Compound, Symmetry, Method, Result, measured
orthorhombic potassium cyanate (KOCN), "Ima2, #46", r2SCAN meta-GGA, m_e* 0.61 mₑ, -
tetragonal Ti2N2F, "I4/mmm, #139", r2SCAN meta-GGA, reflectivity for light of wavelength 450 nm 19 %; reflectivity for light of wavelength 550 nm 17 %; reflectivity for light of wavelength 633 nm 19 %; reflectivity for light of wavelength 650 nm 20 %, -
Ti3Rh5, Pbam, r2SCAN meta-GGA, 11 component of the elastic stiffness tensor in Voigt notation 352 GPa; 12 component of the elastic stiffness tensor in Voigt notation 147 GPa; 13 component of the elastic stiffness tensor in Voigt notation 181 GPa; 22 component of the elastic stiffness tensor in Voigt notation 338 GPa; 23 component of the elastic stiffness tensor in Voigt notation 197 GPa; 33 component of the elastic stiffness tensor in Voigt notation 285 GPa, -
tetragonal LaMg2Sn, "P4/mmm, #123", r2SCAN meta-GGA, EFG V_zz (La) 4.71 ×10²¹ V/m²; (V_xx − V_yy)/V_zz at the La site 0.00; absolute value of eQV_zz/h at the lanthanum nucleus 23.4 MHz; highest NQR transition frequency for La 5.02 MHz; EFG V_zz (Mg) -0.86 ×10²¹ V/m²; (V_xx − V_yy)/V_zz at the Mg site 0.61, -
monoclinic Ca3SiO4Cl2, "P21/c, #14", r2SCAN meta-GGA, first-neighbor distance r(Si–O) 1.63 Å; first-neighbor distance r(Ca–O) 2.27 Å; first-neighbor distance r(Ca–Cl) 2.80 Å, -
Sc5CoIn4, P4/mmm, r2SCAN meta-GGA, real permittivity ε′ at 633 nm 5.9; imaginary part of the dielectric function at 633 nm 16, -
hexagonal Hf5GaSb3, "P63/mcm, #193", r2SCAN meta-GGA, n(Hf 5d) per atom summed over filled states 3.3; E_F-referenced center of mass of the occupied Hf 5d partial DOS -2.58 eV; n(Ga 4s) per atom summed over filled states 1.1; E_F-referenced center of mass of the occupied Ga 4s partial DOS -7.17 eV; n(Ga 4p) per atom summed over filled states 2.3; E_F-referenced center of mass of the occupied Ga 4p partial DOS -3.17 eV, -
triclinic boron carbide (B4C), "P1, #1", r2SCAN meta-GGA, bulk modulus B 222 GPa, "B4C (rhombohedral boron carbide, R-3m): bulk modulus 233.3 GPa (ceramic, 300 K, resonant ultrasound spectroscopy)"
Cs2GaH3P4O14, P21/c, r2SCAN meta-GGA, CB effective mass m_e* at 2° from the a* direction 0.47 mₑ; m_e* along b 0.53 mₑ; m_e* (2° from [001]) 0.55 mₑ, -
orthorhombic Hf7Sb2As2, "Imm2, #44", r2SCAN meta-GGA, n(As 4s) per atom summed over filled states 1.4; E_F-referenced center of mass of the occupied As 4s partial DOS -12.23 eV; n(As 4p) per atom summed over filled states 3.6; E_F-referenced center of mass of the occupied As 4p partial DOS -4.37 eV, -
Dy4Si2O7S3, I41/amd, r2SCAN meta-GGA, V/N 14.4 Å3/atom, volume 14.56 Å³/atom (diffraction)
TaRuGe, Ima2, r2SCAN meta-GGA, total DOS at the Fermi energy calculated with SOC 0.52 per eV per atom, -
monoclinic SrMgSi2O6, "C2/c, #15", r2SCAN with spin–orbit coupling, energy separation of the spin-split valence bands 0.00 meV; linear-in-k valence-band spin-splitting parameter 0.00 eV Å; conduction-band spin splitting 0.00 meV; spin-splitting coefficient α for conduction electrons 0.00 eV Å, -
hexagonal CaAs, "P-62m, #189", HSE06 with spin–orbit coupling, m_e* (lightest direction) 0.068 mₑ; largest principal electron effective mass 2.1 mₑ; electron effective mass for density of states calculations 0.59 mₑ; 300 K effective density of conduction-band states N_C 1.1e+19 per cm³; hole effective mass 0.46 mₑ; effective mass of holes m_h along the lowest-mass direction 0.37 mₑ, -
Co3PtAl4, P4/mmm, r2SCAN meta-GGA, V/N 12.3 Å3/atom, -
orthorhombic BaAg2Al5, "Immm, #71", r2SCAN meta-GGA, perceptual lightness L* 84; CIELAB red-green coordinate a* -2; b* coordinate in CIELAB colour space 1; CIELAB chroma C* 2, -